{"formula": "Bi1 Sc2 Se6 Tl3", "sg": "C2/m, monoclinic", "xc": "HSE06", "computed band gap [eV]": 0.84}
{"formula": "Ca2 Pd1 Sn1", "sg": "Amm2, orthorhombic", "xc": "HSE06", "computed band gap [eV]": 0.00}
{"formula": "Fe3 O10 P2", "sg": "P2₁/c, monoclinic", "xc": "HSE06", "computed band gap [eV]": 2.09}
{"formula": "copper(I) perrhenate", "sg": "I4₁cd, tetragonal", "xc": "HSE06", "computed band gap [eV]": 2.67}
{"formula": "Co1 F6 Sr1 Zn1", "sg": "P-31c, trigonal", "xc": "HSE06", "computed band gap [eV]": 5.05}
{"formula": "Ga(SO4)(OH)", "sg": "C2/c", "xc": "r2SCAN", "computed band gap [eV]": 4.97}
{"formula": "thallium(I) formate", "sg": "Pnna, orthorhombic", "xc": "r2SCAN", "computed band gap [eV]": 3.71}
{"formula": "Mo1 N2 Ti1", "sg": "Pmmn, orthorhombic", "xc": "HSE06", "computed band gap [eV]": 0.00}
{"formula": "SrZn2Br6", "sg": "C2/c", "xc": "HSE06", "computed band gap [eV]": 4.71}
{"formula": "Li1 Na1 O7 P2 Zn1", "sg": "C222₁, orthorhombic", "xc": "HSE06", "computed band gap [eV]": 6.39}
{"formula": "hafnium pentatelluride", "sg": "Cm, monoclinic", "xc": "HSE06", "computed band gap [eV]": 0.54, "experimental value": "HfTe5 (Cmcm): band gap = 0.01 eV (single crystal, 15 K, ARPES)"}
{"formula": "C₁₇H₂₂O₅S", "sg": "P1, triclinic", "xc": "HSE06", "computed band gap [eV]": 4.57}
{"formula": "Cs2 Ga1 Li3 S4", "sg": "Ibam, orthorhombic", "xc": "HSE06", "computed band gap [eV]": 4.34}
{"formula": "Ni2 O5 P1", "sg": "I4₁/amd, tetragonal", "xc": "HSE06", "computed band gap [eV]": 0.00}
{"formula": "As2 Ba1 P1", "sg": "C2/m, monoclinic", "xc": "HSE06", "computed band gap [eV]": 0.91}
{"formula": "Ti2MoSi6", "sg": "C222", "xc": "r2SCAN", "computed band gap [eV]": 0.00}